Simulation summary

formula & space group & experiment & functional & remark & volume [Å³/atom] \\
\hline
PtLiAgH$_2$ & #15 & - & DFT (PBEsol) & - & 10.7 \\
FeNi$_3$B$_2$ & #42 & - & SevenNet-l3i5 (machine-learned potential) & - & 8.7 \\
In & I4/mmm & volume = 26.14 Å³/atom (diffraction) & r2SCAN meta-GGA & - & 26.3 \\
low quartz (SiO$_2$) & - & volume = 12.55 Å³/atom (diffraction) & non-SCC DFTB (tight binding) & - & 12.3 \\
Sb$_2$Te$_3$ & #166 & volume = 31.97 Å³/atom (302 K, diffraction) & MACE-MPA-0+D3(BJ) (machine-learned potential) & - & 31.5 \\
Pb2ZrTiO6 & P4mm & - & r2SCAN meta-GGA & - & 13.8 \\
CaF2-type NiSi$_2$ & - & volume = 13.17 Å³/atom (diffraction) & DFT (PBE) & - & 13.5 \\
T2-MgAl$_2$C$_2$ & - & volume = 11.49 Å³/atom (298 K, diffraction) & DFT (PBE) & - & 11.6 \\
HfSnO$_4$ & #65 & - & PET-OMat-S (machine-learned potential) & - & 12.7 \\
Al2NP & R3m & - & DFT (PBEsol) & - & 14.9 \\
FePd$_5$ & #8 & - & EAM (force field) & - & 14.3 \\
LiCoF$_4$ & #14 & volume = 10.61 Å³/atom (diffraction) & DFT (PBE) & not the ground state & 11.3 \\
CsKTe$_3$ & #36 & - & PET-OMat-S (machine-learned potential) & - & 44.1 \\
HfTi$_2$NbN$_4$ & #12 & - & DFT (PBEsol) & - & 10.2 \\
Sc$_2$CN & #123 & - & DFT (PBE) & - & 12.1 \\
β-RuP4 & P-1 & volume = 15.44 Å³/atom (diffraction) & DFT (PBE) & - & 15.8 \\